compound	space group	system	method	result	experiment
Zr3HfO8	Amm2	+0.5% [100] uniaxial strain	PBEsol	lattice parameter along the a axis 3.597 Å; length of lattice vector b 7.133 Å; unit cell dimension c 10.32 Å; density 7.272 g/cc; mean nearest-neighbour distance 2.071 Å; minimum first-shell coordination distance d_min of Hf 2.060 Å	-
BST 50/50 (BaSrTi2O6)	Fm-3m	-	PBE	lattice parameter along the a axis 7.969 Å; density 5.470 g/cc; mean nearest-neighbour distance 2.157 Å	-
CrMo3S4Se4	P3m1	-	rVV10	lattice parameter along the a axis 3.259 Å; unit cell dimension c 25.40 Å; density 5.572 g/cc; mean nearest-neighbour distance 2.466 Å; minimum first-shell coordination distance d_min of Mo 2.436 Å; longest center-to-vertex distance in the Mo coordination polyhedron 2.558 Å	-
antimony(III) iodide (SbI3)	P63	-	PBEsol	lattice parameter along the a axis 7.313 Å; unit cell dimension c 6.829 Å; density 5.276 g/cc; mean nearest-neighbour distance 2.912 Å	SbI3 (R-3): density = 4.85 g/cm³ (299 K)
hexagonal molybdenum monophosphide	-	-	PBE	lattice parameter along the a axis 3.244 Å; unit cell dimension c 3.194 Å; density 7.240 g/cc; mean nearest-neighbour distance 2.461 Å	a = 3.223, c = 3.191 Å (WC type), density = 7.5 g/cm³
Ga2PAs	P-4m2	-	PBEsol	lattice parameter along the a axis 3.926 Å; unit cell dimension c 11.08 Å; density 4.774 g/cc; mean nearest-neighbour distance 2.395 Å; minimum first-shell coordination distance d_min of As 2.431 Å; longest center-to-vertex distance in the As coordination polyhedron 2.432 Å	-
In2Al2PAs3	R3m	-	LDA	lattice parameter along the a axis 4.093 Å; unit cell dimension c 40.12 Å; density 4.615 g/cc; mean nearest-neighbour distance 2.474 Å	-
Co7W	Pmm2	under biaxial strain of +0.5% in the (100) plane	PBE	lattice parameter along the a axis 2.571 Å; length of lattice vector b 4.082 Å; unit cell dimension c 8.750 Å; density 10.79 g/cc; mean nearest-neighbour distance 2.479 Å; minimum first-shell coordination distance d_min of Co 2.448 Å	-
NiLi2Na4O4	P21/m	-	PBE+U	lattice parameter along the a axis 5.193 Å; length of lattice vector b 7.221 Å; unit cell dimension c 7.122 Å; cell angle beta (conventional cell) 90.10 °	-
In4Se3S	P3m1	under biaxial strain of -2% in the (0001) plane	PBE+D3(BJ)	lattice parameter along the a axis 3.915 Å; unit cell dimension c 16.84 Å; density 5.410 g/cc; mean nearest-neighbour distance 2.612 Å; minimum first-shell coordination distance d_min of Se 2.633 Å; longest center-to-vertex distance in the Se coordination polyhedron 2.636 Å	-
InAlGa2As3Sb	Pmm2	under biaxial strain of -1.5% in the (010) plane	PBEsol	lattice parameter along the a axis 4.080 Å; length of lattice vector b 8.429 Å; unit cell dimension c 5.790 Å; density 5.235 g/cc; mean nearest-neighbour distance 2.499 Å; minimum first-shell coordination distance d_min of Al 2.460 Å	-
SnFe5La	P63/mmc	-	PBE	lattice parameter along the a axis 5.034 Å; unit cell dimension c 20.30 Å	-
Mo2S3Se	P3m1	-	PBE+D3(BJ)	lattice parameter along the a axis 3.180 Å; unit cell dimension c 12.24 Å; density 5.684 g/cc; mean nearest-neighbour distance 2.422 Å	-
matlockite PbFCl	-	at p = 2 GPa	PBEsol	lattice parameter along the a axis 4.029 Å; unit cell dimension c 7.090 Å; density 7.551 g/cc; mean nearest-neighbour distance 2.679 Å; minimum first-shell coordination distance d_min of Pb 2.504 Å; longest center-to-vertex distance in the Pb coordination polyhedron 2.504 Å	PbFCl (matlockite, P4/nmm) at ambient pressure: a = 4.11, c = 7.233 Å, density = 7.12 g/cm³ (microbalance)
H3TeCCl3	P21/c	-1% [010] uniaxial strain	r2SCAN+D3(BJ)	lattice parameter along the a axis 10.32 Å; length of lattice vector b 6.258 Å; unit cell dimension c 10.63 Å; density 2.808 g/cc; mean nearest-neighbour distance 1.749 Å; minimum first-shell coordination distance d_min of Cl 2.380 Å	H3TeCCl3 (P21/c): a = 10.307 Å (crystal structure determination, on the paper's own axes)
germanium(IV) oxide (GeO2)	I-4m2	-	PBE	lattice parameter along the a axis 9.109 Å; unit cell dimension c 5.121 Å; density 3.271 g/cc; mean nearest-neighbour distance 1.766 Å; shortest interatomic distance involving Ge 1.763 Å	GeO2 (phase not stated): density = 4.25 g/cm³
Sn2NiCo2Y	P-62m	-	PBE	lattice parameter along the a axis 9.196 Å; unit cell dimension c 4.268 Å	-
GaIn3P3As	R3m	under biaxial strain of +1% in the (0001) plane	PBEsol	lattice parameter along the a axis 4.156 Å; unit cell dimension c 40.24 Å; density 4.816 g/cc; mean nearest-neighbour distance 2.497 Å; minimum first-shell coordination distance d_min of P 2.357 Å; longest center-to-vertex distance in the P coordination polyhedron 2.549 Å	-
hcp Cu	P63/mmc	-	PBEsol	lattice parameter along the a axis 2.525 Å; unit cell dimension c 4.117 Å; density 9.283 g/cc; mean nearest-neighbour distance 2.523 Å	Cu (Fm-3m): density = 8900 kg/m³, or 8.9 g/cm³ (300 K)
Al2Ga2P3Sb	Pm	-	r²SCAN	lattice parameter along the a axis 5.621 Å; length of lattice vector b 3.980 Å; unit cell dimension c 7.973 Å; density 3.799 g/cc; mean nearest-neighbour distance 2.401 Å; cell angle beta (conventional cell) 90.12 °	-
cubic lead(II) zirconate	-	starting from the Pm-3m structure	PBE	lattice parameter along the a axis 4.186 Å; density 7.842 g/cc; mean nearest-neighbour distance 2.266 Å; shortest interatomic distance involving Pb 2.960 Å	a = 4.16 Å (cubic perovskite, paraelectric, 523 K), density = 7.9826 g/cm³ (cubic perovskite, 520 K, X-ray density from lattice constant)
In2PCl	R-3m	-	PBEsol	lattice parameter along the a axis 4.049 Å; unit cell dimension c 20.33 Å; density 5.110 g/cc; mean nearest-neighbour distance 2.811 Å	-
Co4GeSi	P-6m2	-	PBEsol	lattice parameter along the a axis 3.898 Å; unit cell dimension c 4.883 Å; density 8.695 g/cc; mean nearest-neighbour distance 2.300 Å	-
In2CO	P4/mmm	under biaxial strain of +2% in the (001) plane	PBE	lattice parameter along the a axis 3.508 Å; unit cell dimension c 4.584 Å; density 7.585 g/cc; mean nearest-neighbour distance 2.292 Å; minimum first-shell coordination distance d_min of C 2.292 Å; longest center-to-vertex distance in the C coordination polyhedron 2.480 Å	-